- PbSnO<sub>3</sub> [R-3], lattice parameters set to CaSnO<sub>3</sub> values: HSE06 calculated minimum direct band gap 3.215 eV [observed: unstrained PbSnO3 (Fd-3m): band gap = 2.8 eV (powder, UV-vis diffuse reflectance)]
- SnTeS<sub>4</sub> [P2/m]: GLLB-SC calculated minimum direct band gap 1.766 eV
- La<sub>4</sub>TiZrO<sub>10</sub> [Amm2]: HSE06 calculated minimum direct band gap 4.842 eV, median of the optical transition energies 9.730 eV
- InGa<sub>2</sub>TeSe<sub>2</sub>, freestanding sheet, in-plane uniaxial ε = +1%, ⊥ shortest lattice translation: PBEsol calculated minimum direct band gap 1.125 eV
- CdN<sub>6</sub> [P2<sub>1</sub>/c], lattice parameters set to ZnN<sub>6</sub> values: PBEsol+D3 calculated minimum direct band gap 2.717 eV
- Mg<sub>2</sub>Al<sub>2</sub>Se<sub>5</sub> [P-3m1]: DD-RSH-CAM calculated minimum direct band gap 2.567 eV
- IFCl<sub>2</sub> [P-1]: r2SCAN+D3(BJ) calculated minimum direct band gap 2.135 eV
- PdSnF<sub>6</sub> [R-3m]: r2SCANh calculated minimum direct band gap 2.302 eV
- BaSrZr3O8 [Cm]: PBEsol calculated minimum direct band gap 4.115 eV
- hexagonal MoSi<sub>2</sub>: mTASK calculated minimum direct band gap 0.823 eV
- Cd2Sn2S3Te [Cm], on the lattice of Pb2Sn2S3Te: PBEsol calculated minimum direct band gap 0.597 eV
- Pb<sub>3</sub>Zn<sub>2</sub>Te<sub>5</sub> [Cm]: HSE06 calculated minimum direct band gap 0.658 eV
- BaAl<sub>2</sub>O<sub>4</sub> [P6<sub>3</sub>22], -1.2% uniaxial deformation along [0001]: PBEsol calculated minimum direct band gap 4.106 eV [observed: BaAl2O4 (P63): optical gap = 6.5 eV (roughly, at 10 K, by ultraviolet excitation spectroscopy, on a powder)]
- Ga2IBr [C2/m]: HSEsol calculated minimum direct band gap 1.076 eV
- Cs<sub>3</sub>ScBr<sub>6</sub> [Fm-3m]: PBEsol calculated minimum direct band gap 3.382 eV
- MgZnGeSiAs<sub>4</sub> [I-4], +2.4% uniaxial deformation along [110]: PBEsol+D3(BJ) calculated minimum direct band gap 0.797 eV
- CsVN<sub>2</sub> [Fd-3m], +1% uniaxial deformation along [110]: HSE06 calculated minimum direct band gap 1.247 eV, strain energy 0.766 meV atom⁻¹, uniaxial stress (tension positive) 1.442 GPa
- NaCu<sub>3</sub>S<sub>2</sub> [R-3m]: HSE06 (remark: doubtful) calculated minimum direct band gap 0.895 eV
- Y4H11F [Cm]: r2SCAN-L calculated minimum direct band gap 1.867 eV
- CsLaS<sub>2</sub> [P6<sub>3</sub>/mmc]: PBEsol calculated minimum direct band gap 2.572 eV
- Ba<sub>4</sub>Zr<sub>3</sub>Se<sub>10</sub> [I4/mmm]: r2SCAN+D3(BJ) calculated minimum direct band gap 0.735 eV
- Li2C2N2TeSe [P3m1]: HSE06 calculated minimum direct band gap 4.066 eV
- C<sub>17</sub>H<sub>10</sub>FN<sub>3</sub>O<sub>2</sub> [P-1], external pressure of 1.5 GPa: r2SCAN+D3(BJ) calculated minimum direct band gap 2.390 eV
- wurtzite-stannite Cu<sub>2</sub>CdGeS<sub>4</sub> [Pmn2<sub>1</sub>], (010) in-plane biaxial strain of -0.5%: HSE06 calculated minimum direct band gap 1.812 eV, strain energy 0.121 meV atom⁻¹, mean in-plane stress (negative in compression) -0.664 GPa [observed: unstrained Cu2CdGeS4 (orthorhombic, Pmn21): band gap = 2.05 eV]
- Cd<sub>7</sub>BeS<sub>6</sub>Se<sub>2</sub> [P3m1], (11-20) in-plane biaxial strain of -1%: r2SCAN calculated minimum direct band gap 1.156 eV
- GeC [R3m]: LAK calculated minimum direct band gap 4.072 eV
- CuAu-ordered Ga2PAs [P-4m2]: GW (G0W0 from PBE) calculated minimum direct band gap 1.662 eV [observed: GaP0.5As0.5 (alloy, F-43m): smallest direct gap = 2.04 eV (polycrystal, 1e+17 carriers per cm³, 300 K, electroreflectance)]
- Sr<sub>3</sub>SiO [Pnma], [100]–[010] shear strain: +2.25%: HSE06 calculated minimum direct band gap 0.838 eV [observed: Sr3SiO (Pnma): optical gap = 0.84 eV (from a Tauc plot for a direct gap, at room temperature, by diffuse reflectance, on a pressed powder)]
- SbOBr [P4/nmm], (001) in-plane biaxial strain of +3%: HSE12 calculated minimum direct band gap 2.937 eV, hole conductivity effective mass (directional harmonic mean) 0.741 m_0
- C<sub>10</sub>H<sub>5</sub>Cl<sub>2</sub>NO<sub>2</sub> [P-1], external pressure of 2 GPa: GW (G0W0 from r2SCAN) calculated minimum direct band gap 4.816 eV
- PbBi2O6 [P-31m], at 7.5 GPa: GLLB-SC calculated minimum direct band gap 0.998 eV
- MnSe [P6<sub>3</sub>/mmc], lattice parameters set to MnTe values: LDA calculated minimum direct band gap 0.353 eV [observed: MnSe (F-43m): band gap = 3.4 eV (film)]